{"compound": "Cd2Hg2MgTe5", "space_group": "I-4m2", "method": "r2SCAN", "B0 [GPa]": 40}
{"compound": "Fe3MnCa4O10", "space_group": "P2_1/c", "method": "r2SCAN+U", "B0 [GPa]": 135}
{"compound": "Er4BSe3", "space_group": "Cmmm", "method": "r2SCAN", "B0 [GPa]": 85}
{"compound": "InCr3Re2Se8", "space_group": "R-3m", "method": "r2SCAN", "B0 [GPa]": 76}
{"compound": "Na5InS4", "space_group": "P21/m", "method": "r2SCAN+rVV10", "B0 [GPa]": 29}
{"compound": "L12 AlTi3", "method": "r2SCAN", "B0 [GPa]": 109, "experimental value": "AlTi3 (P63/mmc): bulk modulus 113 GPa"}
{"compound": "Ca4YO(BO3)3", "space_group": "Cm", "method": "r2SCAN", "B0 [GPa]": 109}
{"compound": "NiZn2SeO6", "space_group": "R3", "method": "r2SCAN+U", "B0 [GPa]": 152}
{"compound": "Zn2CdMg2Se5", "space_group": "Imm2", "method": "r2SCAN+rVV10", "B0 [GPa]": 57}
{"compound": "CdHfO3", "space_group": "Pnma", "method": "r2SCAN", "B0 [GPa]": 189}
{"compound": "Co2LiS4", "space_group": "Fd-3m", "method": "r2SCAN", "B0 [GPa]": 86}
{"compound": "chalcopyrite-type CuPN2", "method": "r2SCAN", "B0 [GPa]": 222}
{"compound": "Sn6Fe6Tb", "space_group": "Cmcm", "method": "r2SCAN", "B0 [GPa]": 105}
{"compound": "SiPN3", "space_group": "P2_1", "method": "r2SCAN", "B0 [GPa]": 147}
{"compound": "AgCo4InSe8", "space_group": "F-43m", "method": "r2SCAN", "B0 [GPa]": 89}
{"compound": "BaSb2O6", "space_group": "P-31m", "method": "r2SCAN", "B0 [GPa]": 96}